{"compound": "SnGeSiO6", "space_group": "P2", "method": "MACE-MPA-0 (machine-learned potential)", "remark": "without LO-TO splitting", "top zone-centre optical mode [cm⁻¹]": 1029}
{"compound": "CoMnFeS4", "space_group": "Imma", "method": "MACE-MPA-0 (machine-learned potential)", "remark": "not the ground state; without LO-TO splitting", "top zone-centre optical mode [cm⁻¹]": 335}
{"compound": "GaPO4", "space_group": "I-4", "method": "MACE-MPA-0 (machine-learned potential)", "remark": "without LO-TO splitting", "top zone-centre optical mode [cm⁻¹]": 1008}
{"compound": "Sn4Ge3Si5", "space_group": "Cm", "method": "SevenNet-l3i5 (machine-learned potential)", "remark": "without LO-TO splitting", "top zone-centre optical mode [cm⁻¹]": 389}
{"compound": "Fe5Pt2Ni3", "space_group": "P2/m", "method": "PET-OMat-S (machine-learned potential)", "remark": "without LO-TO splitting", "top zone-centre optical mode [cm⁻¹]": 276}
{"compound": "W3Ta", "space_group": "P2/m", "method": "PET-OMAD-S (machine-learned potential)", "remark": "without LO-TO splitting", "top zone-centre optical mode [cm⁻¹]": 206}
{"compound": "SiGe", "space_group": "Ama2", "method": "GGA-PBEsol", "remark": "without LO-TO splitting", "top zone-centre optical mode [cm⁻¹]": 469, "experimental value": "Si0.5Ge0.5 (diamond-type random alloy, Fd-3m): highest zone-centre phonon 490 cm⁻¹ (film, 300 K, Raman scattering)"}
{"compound": "C", "system": "sheet, +0.8% biaxial strain in its plane", "method": "GGA-PBE", "remark": "without LO-TO splitting", "top zone-centre optical mode [cm⁻¹]": 1518}
{"compound": "W2Ni", "space_group": "Fm-3m", "method": "EAM (force field)", "remark": "without LO-TO splitting", "top zone-centre optical mode [cm⁻¹]": 250}
{"compound": "ZrYAg6", "space_group": "R-3m", "method": "SevenNet-l3i5 (machine-learned potential)", "remark": "without LO-TO splitting", "top zone-centre optical mode [cm⁻¹]": 155}
{"compound": "BaTiO3", "space_group": "Amm2", "system": "+1.5% [001] uniaxial strain", "method": "GGA-PBEsol", "remark": "without LO-TO splitting", "top zone-centre optical mode [cm⁻¹]": 538, "experimental value": "unstrained BaTiO3 (Amm2): highest zone-centre phonon 532 cm⁻¹ (Raman scattering)"}
{"compound": "wurtzite HgTe", "space_group": "P63mc", "system": "-0.75% biaxial strain in the (11-20) plane", "method": "PET-MAD-S 1.6+D3(BJ) (machine-learned potential)", "remark": "without LO-TO splitting", "top zone-centre optical mode [cm⁻¹]": 145, "experimental value": "HgTe (zinc blende, F-43m): highest zone-centre phonon 116 cm⁻¹ (film, 1.5 K, resonant Raman scattering)"}